Computed values

MgNi6Ge6 (#191) / GGA-PBE / magnetic moment: 0.00 μB/atom
In2AlPAs2 (#119) / LDA / hole mass (harmonic mean over directions): 0.109 m_e / shear modulus (Hill average): 34.50 GPa / Young's modulus (Hill average): 88.52 GPa / elastic constant C11: 121.7 GPa / elastic constant C12: 30.29 GPa
PdS2 (palladium disulfide) (#164), under 3 GPa / PET-MAD-S 1.6 (machine-learned potential) / volume: 17.1 Å³/atom [measured: PdS2 (Pbca) at ambient pressure: volume = 18.99 Å³/atom (diffraction)]
SrPbTiSnS6 (#216) / MACE-MPA-0 (machine-learned potential) / volume: 23.3 Å³/atom
NbSe2 (niobium diselenide), two-dimensional crystal / GGA-PBEsol / lowest optical phonon at the zone centre (negative if imaginary): 128.0 cm⁻¹
Sc4GaN5 (R3m), on the lattice of In4GaN5 / LDA / calculated smallest direct gap: 2.232 eV
Cd2Zn2S3Se (#156) / Stillinger-Weber (force field) / lowest optical phonon at the zone centre (negative if imaginary): 57.97 cm⁻¹
K3NaCr2O8 (#164), under 1.5 GPa / GGA-PBE (remark: without LO-TO splitting) / highest zone-center phonon: 968 cm-1 [measured: K3NaCr2O8 (P-3m1) at ambient pressure: highest zone-centre phonon = 943.5 cm⁻¹ (powder, 297 K, infrared absorption)]